- cubic boron phosphide: r²SCAN depth of absorption at 30.4 nm by TDDFT 80.7 nm, depth of absorption at 58.4 nm by TDDFT 12.9 nm, reflectance at 30.4 nm by TDDFT 0.61 %, reflectance at 58.4 nm by TDDFT 28.2 %
- Sm4Si2O7Se3 in I41/amd: r2SCANh static permittivity 16.7
- Th3N4 (thorium(IV) nitride) in I-43d: r2SCAN+rVV10 volume 15.8 Å³/atom; vs experiment: Th3N4 (R-3m): volume = 16.96 Å³/atom (diffraction)
- NbHfAs in Pnma: r²SCAN bulk modulus 172 GPa